Computed values

Ir2Ni4Al2C in P4/mmm by PET-OMat-S (machine-learned potential) => V/N 11.9 Å³ per atom
tetragonal Ba6SnGeO2 in No. 123, superlattice with a 1 + 1 repeat by SOGGA => V/N 30.2 Å³ per atom
monoclinic CsGdSeS in No. 13, superlattice with a 2 + 2 repeat by DFT-PBEsol => V/N 30.2 Å³ per atom
trigonal Na2SrSeS in No. 156, superlattice with a 3 + 3 repeat by DFT-HSE06 => V/N 26.2 Å³ per atom
tetragonal LiBSe2 in No. 122 by DFT-PBEsol => V/N 17.4 Å³ per atom
rhombohedral Y10CP in No. 166, superlattice with a 1 + 1 repeat by DFT-PBEsol => V/N 28.0 Å³ per atom
Ca2Pd2In in Immm by PET-OMAD-S (machine-learned potential) => V/N 22.3 Å³ per atom
SrEu2Bi2 in P-3m1 by DFT-r2SCAN => V/N 38.7 Å³ per atom
rock-salt ZrC by r2SCAN+rVV10 => V/N 13.0 Å³ per atom; vs measured: volume = 12.98 Å³/atom (298 K, diffraction)
IrGe in P63/mmc by DFT-r2SCAN => V/N 16.2 Å³ per atom; vs measured: IrGe (Pnma): volume = 15.37 Å³/atom (diffraction)
monoclinic B4SbAsP2 in No. 6, superlattice with a 2 + 2 repeat by PET-OMat-S (machine-learned potential) => V/N 13.8 Å³ per atom
cubic Nb3Co in No. 223 by DFT-r2SCAN => V/N 16.2 Å³ per atom
hexagonal Hf2OsIn3 in No. 194 by DFT-PBEsol => V/N 19.5 Å³ per atom
Mg2SeS in Pca21, 2 + 2 superlattice by DFT-PBEsol => V/N 24.2 Å³ per atom
cubic Ba2RuNbO6 in No. 225 by SevenNet-l3i5 (machine-learned potential) => V/N 13.9 Å³ per atom
CdHgC2N4 in P-3m1, 3 + 3 superlattice by PET-MAD-S 1.6 (machine-learned potential) => V/N 13.6 Å³ per atom